First-principles data

Formula; Space group; measured; Theory; Result
C2 Ca1 N2 Pt1; Cmcm; -; DFT-PBEsol; E_f -0.3 eV atom⁻¹
Ge2 S1 Se1; Pmn21; Ge2 S1 Se1 (alloy, Pnma): band gap = 1.28 eV (optical absorption); DFT-HSE06; calculated energy band gap 1.5 eV
Ag1 Dy1 S2; R-3m; -; rev-vdW-DF2; E_f -1.4 eV atom⁻¹
HfFe2P; I4/mmm; -; DFT-r2SCAN; E_f -0.1 eV atom⁻¹
NaYSi2O4(OH)4; P21; -; r2SCAN+rVV10; "theoretical density 3.32 g/cc; formation energy with respect to competing phases 17 meV per atom; cohesive energy (E_coh) 5.34 eV atom⁻¹"
MnFeO2(OH)2; Fdd2; -; r2SCAN+U; atomic volume 8 Å³/atom
La2CoMnO6; Pmma; -; DFT-r2SCAN; E_f -2.8 eV atom⁻¹
Ce2 Ni3 Si5; Ibam; -; DFT-PBEsol; "log₁₀(TK/K) 3.3; empty-shell (4f⁰) fraction of cerium in the Kondo model 30 %; energy-averaged 4f-shell hybridization (−3 eV ≤ E − EF ≤ 0) 138 meV"